Compound, Symmetry, Case, Theory, Remark, Result, experimental value
ZrTiO4 (zirconium titanate), I-4m2, -1% equibiaxial strain in (001), GGA-PBEsol, without LO-TO splitting, highest zone-center phonon frequency 681 cm⁻¹, "unstrained ZrTiO4 (zirconium titanate, Zr/Ti disordered, Pbcn): highest zone-centre phonon 790 cm⁻¹ (powder, Raman spectroscopy)"
GeF2 (germanium difluoride), Pnma, +3% uniaxial strain parallel to [010], GLLB-SC, -, mean electron effective mass 1.04 electron masses, -